{"formula": "tricobalt nitride", "sg": "P6̄m2", "xc": "PET-OMat-S (machine-learned potential)", "remark": "without LO-TO splitting", "highest Γ-point phonon frequency [cm⁻¹]": 489}
{"formula": "Mg₂HgGe", "sg": "Fm3̄m", "xc": "vdW-DF2", "arithmetic mean of the Voigt and Reuss shear moduli [GPa]": 14.18, "Young's modulus (Voigt–Reuss–Hill average) [GPa]": 38.14, "c11 [GPa]": 83.44, "c12 [GPa]": 19.77, "c44 [GPa]": 7.67, "isotropic Poisson ratio (VRH)": 0.345}
{"formula": "WC-type hafnium monosulfide", "case": "-2.4% (112̄0) biaxial strain", "xc": "LDA (VWN)", "calculated band-gap energy [eV]": 0.0}
{"formula": "Na₂TiTeO₆", "sg": "R3̄", "xc": "r2SCAN meta-GGA", "remark": "without LO-TO splitting", "highest Γ-point phonon frequency [cm⁻¹]": 863}
{"formula": "Na₂SrS₂", "sg": "P3̄m1", "xc": "DFT (PBEsol)", "directionally averaged long-wavelength refractive index": 2.018, "optical birefringence (extraordinary minus ordinary)": -0.034}
{"formula": "LaBi2O4Br", "sg": "P4/mmm", "xc": "HSE06 hybrid DFT", "calculated E_g (direct) [eV]": 2.883}
{"formula": "AgZnGa₆", "sg": "P4/mmm", "xc": "r2SCAN meta-GGA", "density ρ [g cm⁻³]": 7.136, "average distance from each atom to its closest neighbor [Å]": 2.890, "lattice parameter a [Å]": 4.108, "cell parameter along the c axis [Å]": 8.158, "average distance from the Ag site to its 12 nearest neighbors [Å]": 2.905}
{"formula": "V₄CrFe", "sg": "P4/mmm", "case": "+2% (001) biaxial strain", "xc": "BEEF-vdW", "DOS within ~0.2 eV of E_F [states/eV per atom]": 0.768, "E_strained − E_unstrained [meV per atom]": 11.58, "average in-plane stress (σ_xx + σ_yy)/2 (tensile > 0) [GPa]": 7.564}
{"formula": "phi-AgIn₂", "xc": "DFT-LDA", "DOS within ~0.2 eV of E_F [states/eV per atom]": 0.388}
{"formula": "Lu₂BiAsO₈", "sg": "C2", "case": "-1.2% (001) biaxial strain", "xc": "DFT (PBEsol)", "V/N [Å³ per atom]": 12}
{"formula": "CuO", "sg": "P42/mmc", "xc": "r2SCAN+rVV10", "DOS within ~0.2 eV of E_F [states/eV per atom]": 0.553, "mean carrier speed at the Fermi energy [10⁵ m/s]": 2.975}
{"formula": "InYO₂", "sg": "P6₃/mmc", "xc": "v2-sregTM", "DOS within ~0.2 eV of E_F [states/eV per atom]": 0.204}
{"formula": "CaLaIrNi", "sg": "Amm2", "xc": "HISS", "calculated band-gap energy [eV]": 0.0}
{"formula": "PtCd₃", "sg": "P4/mmm", "case": "in the PtAu₃ lattice", "xc": "DFT (PBEsol)", "DOS within ~0.2 eV of E_F [states/eV per atom]": 0.312}
{"formula": "Zr₂AgAl", "sg": "P4/mmm", "case": "ε_[110] = +1%, uniaxial", "xc": "r2SCAN+SOC", "V/N [Å³ per atom]": 19}
{"formula": "Cs3RbPd2H8", "sg": "P-4", "xc": "SOGGA", "mean high-frequency relative permittivity": 2.950, "directionally averaged long-wavelength refractive index": 1.718, "optical birefringence (extraordinary minus ordinary)": 0.019}
{"formula": "monoclinic HfO2", "sg": "P21/c", "case": "at 2 GPa", "measured": "HfO2 (monoclinic, P21/c) at ambient pressure: band gap 5.7 eV", "xc": "r2SCAN meta-GGA", "calculated band-gap energy [eV]": 4.6}
{"formula": "YLiO2", "sg": "R-3m", "xc": "DFT-LDA", "m_h* (harmonic average over directions) [m_e]": 1.296, "c11 [GPa]": 206.5, "c12 [GPa]": 63.53, "c13 [GPa]": 54.05, "c33 [GPa]": 241.8}
{"formula": "Ti₂NiAl₃", "sg": "P3m1", "xc": "r2SCAN meta-GGA", "V/N [Å³ per atom]": 15}
{"formula": "diamond (carbon)", "case": "ε_[111] = +1.2%, uniaxial", "measured": "unstrained C (Fd-3m): volume 5.67 Å³/atom (283 K, diffraction)", "xc": "SCC-DFTB (tight binding)", "V/N [Å³ per atom]": 6}
{"formula": "K₂LiIrCl₆", "sg": "I4/m", "xc": "PET-MAD-S 1.6 (machine-learned potential)", "lowest Γ-point phonon frequency excluding acoustic modes (imaginary reported as negative) [cm⁻¹]": 33.95}
{"formula": "CoMg", "sg": "Pm-3m", "xc": "HISS", "net magnetic moment μ [μ_B/atom]": 0.9}
{"formula": "Y4CNO2", "sg": "I4/mmm", "xc": "WC", "DOS within ~0.2 eV of E_F [states/eV per atom]": 0.187}
{"formula": "Cu₅Ga", "sg": "Cmmm", "xc": "DFT (PBEsol)", "lowest Γ-point phonon frequency excluding acoustic modes (imaginary reported as negative) [cm⁻¹]": 144.7}